Simulation summary

CdHg4Se3Te2 (100) surface (space group Imm2), 4.5 Å film; HSEsol; calculated E_gap: 1.80 eV
MnPt3O8, Cr substituting for Pt in a sheet, 1 in 9; HISS; VBM depth below vacuum: 9.02 eV
ZrTa4C3 (space group P63/mmc), Ge atom occupying a C lattice site (site 1 of 2), 5.56% Ge; GGA-PBEsol; electronic DOS in a window of about ±0.4 eV centered on the Fermi energy: 0.519 states/eV per atom
Hf5Si3 (space group P63/mcm), Sb atom occupying a Hf lattice site (15-fold site), 1 in 20; r²SCAN; lattice constant a: 7.864 Å; cell parameter along the c axis: 5.513 Å; doped-site bond distance d_avg, averaged over the 15 nearest neighbours: 3.236 Å; relative change in volume per atom: 0.651 %
Sc6P3As2Sb (space group C2/m), neutral vacant Sc site (next to 2 As, 3 P and 1 Sb), 36-atom cell; vdW-DF2; electronic DOS in a window of about ±0.4 eV centered on the Fermi energy: 0.277 states/eV per atom
Cs3GaF6 (space group R-3); r²SCAN; average volume per atom: 20.7 A^3/atom [experimental value: Cs3GaF6 (Fm-3m): volume 21.08 Å³/atom (diffraction)]
KBaBi, (11-20) film, about 12 Å thick, with Au for the outermost K; HSE (remark: doubtful); workfunction: 3.11 eV
Mg3ZnO4 (space group Imm2), neutral Cu in an interstitial position, 32-atom cell, from the pure elements; GGA-PBEsol; formation enthalpy: 4.90 eV
W2SnS4Se2, neutral vacant W site (next to 3 S and 3 Se) in a sheet, 27-atom cell; DFT-LDA (remark: doubtful); electron affinity χ: 5.28 eV
LuFe2Si2 (100) surface (space group I4/mmm), 3.9 Å film; r²SCAN (remark: doubtful); workfunction: 4.44 eV
K2Li2HfSe4 (space group C2/m); r²SCAN (remark: doubtful); hole eff. mass (directional harmonic avg.): 0.598 m_0
trirutile-type MgBi2O6 (001) surface, 9.8 Å film; HISS+SOC; electron affinity χ: 5.91 eV